First-principles data

formula; symmetry; system; method; remark; result; experiment
CoNiGe2; Pmc21; -; GGA-PBE; -; "lattice constant a 3.428 Å; lattice constant b 5.944 Å; lattice constant c 5.299 Å; density 8.087 g/cm³; mean distance to the nearest neighbour 2.344 Å; shortest distance from Ni to its first shell of neighbours 2.349 Å"; -
natrite (Na2CO3); -; -1% biaxial strain in the (010) plane; r²SCAN; -; "lattice constant a 8.709 Å; lattice constant b 5.307 Å; lattice constant c 5.867 Å; density 2.668 g/cm³; mean distance to the nearest neighbour 1.653 Å; shortest distance from Na to its first shell of neighbours 2.257 Å"; "Na2CO3 (C2/m): a = 8.92, b = 5.245, c = 6.05 Å (single crystal, 295 K, single-crystal X-ray diffraction, on the paper's own axes); unstrained Na2CO3 (C2/m): density 2.533 g/cm³"
H4 Mg3 O5; P-3m1; +1.6% uniaxial strain along [1-100]; PBE+D3(BJ); -; "lattice constant a 3.124 Å; lattice constant c 11.86 Å; density 2.627 g/cm³; mean distance to the nearest neighbour 1.344 Å; shortest distance from O to its first shell of neighbours 0.969 Å; longest distance from O to its first shell of neighbours 2.193 Å"; -
Ba1 Co1 Ni1 O5 Sr1; Pmmm; at 4 GPa; GGA-PBE; -; "lattice constant a 3.733 Å; lattice constant b 5.510 Å; lattice constant c 5.536 Å; density 6.162 g/cm³; mean distance to the nearest neighbour 2.048 Å; shortest distance from Ba to its first shell of neighbours 2.739 Å"; -
ordered Ga0.625Al0.375Se; P3m1; -; PBE+D3(BJ); -; "lattice constant a 3.760 Å; lattice constant c 32.07 Å; density 4.488 g/cm³; mean distance to the nearest neighbour 2.468 Å; shortest distance from Al to its first shell of neighbours 2.458 Å; longest distance from Al to its first shell of neighbours 2.496 Å"; -
Ni3O4 spinel; -; -; GGA-PBEsol; -; "lattice constant a 8.012 Å; density 6.200 g/cm³; mean distance to the nearest neighbour 1.891 Å; shortest distance from O to its first shell of neighbours 1.877 Å; longest distance from O to its first shell of neighbours 1.924 Å"; -
SnSi2O6; C222; at 4 GPa; GGA-PBE; -; "lattice constant a 5.228 Å; lattice constant b 9.296 Å; lattice constant c 5.873 Å; density 3.152 g/cm³; mean distance to the nearest neighbour 1.657 Å; mean distance from the Sn site to its 4 nearest neighbours 1.929 Å"; -
Cl1 Cs1 F1 H1; Ima2; -; GGA-PBEsol; -; "lattice constant a 8.347 Å; lattice constant b 6.883 Å; lattice constant c 6.719 Å; density 3.241 g/cm³; mean distance to the nearest neighbour 1.754 Å"; -
Rb2CrI6O18; P-1; -; PBE+U; -; "lattice constant a 7.720 Å; lattice constant b 7.803 Å; lattice constant c 7.810 Å"; -
ordered In0.5Ga0.5Se; P-3m1; -; PBE+D3(BJ); -; "lattice constant a 3.893 Å; lattice constant c 32.83 Å; density 5.279 g/cm³; mean distance to the nearest neighbour 2.572 Å"; -
ordered Ge2.5Si0.5N4; I-4; -1.2% biaxial strain in the (001) plane; GGA-PBEsol; -; "lattice constant a 6.688 Å; lattice constant c 6.805 Å; density 5.491 g/cm³; mean distance to the nearest neighbour 1.802 Å; shortest distance from N to its first shell of neighbours 1.753 Å; longest distance from N to its first shell of neighbours 1.856 Å"; -
Cd1 Pb1 S1 Se1; R3m; -; GGA-PBEsol; -; "lattice constant a 4.076 Å; lattice constant c 19.92 Å; density 7.486 g/cm³; mean distance to the nearest neighbour 2.815 Å; shortest distance from Se to its first shell of neighbours 2.837 Å; longest distance from Se to its first shell of neighbours 3.008 Å"; -
ordered Ge0.5Si0.5C; P-6m2; at 4 GPa; rev-vdW-DF2; -; "lattice constant a 3.154 Å; lattice constant c 6.309 Å; density 3.811 g/cm³; mean distance to the nearest neighbour 1.821 Å; shortest distance from Ge to its first shell of neighbours 1.821 Å; longest distance from Ge to its first shell of neighbours 1.821 Å"; -
beta-TiBr3; P63/mcm; +3.6% biaxial strain in the (0001) plane; PBE+D3(BJ); -; "lattice constant a 6.789 Å; lattice constant c 5.870 Å; density 4.076 g/cm³; mean distance to the nearest neighbour 2.564 Å; shortest distance from Ti to its first shell of neighbours 2.564 Å; longest distance from Ti to its first shell of neighbours 2.564 Å"; "unstrained TiBr3 (P63/mcm): a = 6.595, c = 6.095 Å (powder); unstrained TiBr3 (phase not stated): density 4.4 g/cm³"
Li2PtC2; P-3m1; -0.5% uniaxial strain along [11-20]; r²SCAN; -; "lattice constant a 3.855 Å; lattice constant c 5.188 Å; density 5.825 g/cm³; mean distance to the nearest neighbour 1.806 Å; shortest distance from C to its first shell of neighbours 1.261 Å; longest distance from C to its first shell of neighbours 1.261 Å"; -
Ga4 Ge1 Se8; C2/m; -; PBE+D3(BJ); -; "lattice constant a 17.19 Å; lattice constant b 3.762 Å; lattice constant c 12.58 Å; density 4.982 g/cm³; mean distance to the nearest neighbour 2.438 Å; β of the conventional cell 126.3 °"; -
ordered PbSe0.25Te0.75; R-3m; -; LDA; -; "lattice constant a 4.458 Å; lattice constant c 43.63 Å; density 8.562 g/cm³; mean distance to the nearest neighbour 3.134 Å; shortest distance from Te to its first shell of neighbours 3.184 Å; longest distance from Te to its first shell of neighbours 3.190 Å"; -
ordered Sn0.75Ge0.25O2; I-42m; -; GGA-PBEsol; -; "lattice constant a 4.953 Å; lattice constant c 10.63 Å; density 7.088 g/cm³; mean distance to the nearest neighbour 1.938 Å; shortest distance from O to its first shell of neighbours 1.793 Å; longest distance from O to its first shell of neighbours 2.218 Å"; -
Mn1 V3; Cmmm; -1.2% uniaxial strain along [001]; GGA-PBE; -; "lattice constant a 2.938 Å; lattice constant b 4.263 Å; lattice constant c 8.044 Å; density 6.849 g/cm³; mean distance to the nearest neighbour 2.451 Å; shortest distance from Mn to its first shell of neighbours 2.410 Å"; -
C5 Ta4 Zr1; R-3m; -1% biaxial strain in the (0001) plane; GGA-PBE; -; "lattice constant a 3.163 Å; lattice constant c 39.46 Å; density 12.75 g/cm³; mean distance to the nearest neighbour 2.239 Å; shortest distance from Zr to its first shell of neighbours 2.314 Å; longest distance from Zr to its first shell of neighbours 2.314 Å"; -
ordered Sn0.1Si0.4Ge0.5; Cm; +3% uniaxial strain along [001]; GGA-PBE; -; "lattice constant a 13.44 Å; lattice constant b 4.020 Å; lattice constant c 10.19 Å; density 4.147 g/cm³; mean distance to the nearest neighbour 2.456 Å; shortest distance from Si to its first shell of neighbours 2.418 Å"; -
Mo1 Re1 S4; Pm; +1% biaxial strain in the (001) plane; PBE+D3(BJ); -; "lattice constant a 5.516 Å; lattice constant b 3.146 Å; lattice constant c 6.233 Å; density 6.592 g/cm³; mean distance to the nearest neighbour 2.388 Å; shortest distance from Mo to its first shell of neighbours 2.399 Å"; -
Fe6 Ge3 Lu1 Si3; P-6m2; -; GGA-PBEsol; -; "lattice constant a 4.936 Å; lattice constant c 7.805 Å; density 8.188 g/cm³; mean distance to the nearest neighbour 2.426 Å; shortest distance from Lu to its first shell of neighbours 2.690 Å; longest distance from Lu to its first shell of neighbours 3.129 Å"; -
ordered Sn0.5Si0.125Ge0.375; P3m1; +1.5% biaxial strain in the (0001) plane; GGA-PBEsol; -; "lattice constant a 4.350 Å; lattice constant c 14.04 Å; density 5.204 g/cm³; mean distance to the nearest neighbour 2.580 Å; shortest distance from Ge to its first shell of neighbours 2.464 Å; longest distance from Ge to its first shell of neighbours 2.659 Å"; -
Mg1 Pb1 S1 Se1; R3m; -2.4% biaxial strain in the (11-20) plane; GGA-PBE; -; "lattice constant a 3.986 Å; lattice constant c 19.81 Å; density 6.125 g/cm³; mean distance to the nearest neighbour 2.716 Å; shortest distance from Se to its first shell of neighbours 2.718 Å; longest distance from Se to its first shell of neighbours 3.022 Å"; -
Ba3 In2 O6; I4/mmm; -; GGA-PBEsol; -; "lattice constant a 4.192 Å; lattice constant c 21.49 Å; density 6.487 g/cm³; mean distance to the nearest neighbour 2.245 Å"; a = 4.192, c = 21.689 Å (diffraction)
wurtzite AlN; P63mc; -; GGA-PBE; -; "lattice constant a 3.129 Å; lattice constant c 5.016 Å; density 3.201 g/cm³; mean distance to the nearest neighbour 1.902 Å; shortest distance from Al to its first shell of neighbours 1.902 Å; longest distance from Al to its first shell of neighbours 1.914 Å"; a = 3.112 Å (wurtzite, 300 K), density 3.26 g/cm³ (point group 6mm)
Ba2RuMnBi4; I-4m2; +0.5% biaxial strain in the (001) plane; GGA-PBE; doubtful; "lattice constant a 4.627 Å; lattice constant c 23.42 Å; density 8.390 g/cm³; mean distance to the nearest neighbour 3.070 Å; shortest distance from Bi to its first shell of neighbours 2.694 Å; longest distance from Bi to its first shell of neighbours 3.272 Å"; -
cubic perovskite BaZrO3; -; at 9 GPa; GGA-PBE; -; "lattice constant a 4.161 Å; density 6.373 g/cm³; mean distance to the nearest neighbour 2.253 Å; shortest distance from Ba to its first shell of neighbours 2.942 Å; longest distance from Ba to its first shell of neighbours 2.942 Å; change in volume -5.204 %"; "BaZrO3 (cubic perovskite, Pm-3m): a = 4.195 Å (powder, undoped, XRD Rietveld refinement); BaZrO3 (cubic perovskite, Pm-3m) at ambient pressure: density 6.24 g/cm³"
Zr10Al6O; P-31m; -3.6% biaxial strain in the (11-20) plane; GGA-PBE; -; "lattice constant a 8.145 Å; lattice constant c 5.316 Å; density 5.748 g/cm³; mean distance to the nearest neighbour 2.574 Å; shortest distance from Al to its first shell of neighbours 2.798 Å; longest distance from Al to its first shell of neighbours 3.577 Å"; -
Ir1 Si4 Ti3; Pm; -1% biaxial strain in the (001) plane; r²SCAN; -; "lattice constant a 4.865 Å; lattice constant b 3.722 Å; lattice constant c 6.302 Å; density 6.524 g/cm³; mean distance to the nearest neighbour 2.457 Å; shortest distance from Ir to its first shell of neighbours 2.460 Å"; -
ordered Sn0.25Si0.25Ge0.5; Pm; +2% uniaxial strain along [001]; GGA-PBEsol; -; "lattice constant a 7.123 Å; lattice constant b 4.102 Å; lattice constant c 10.26 Å; density 4.854 g/cm³; mean distance to the nearest neighbour 2.471 Å; shortest distance from Sn to its first shell of neighbours 2.603 Å"; -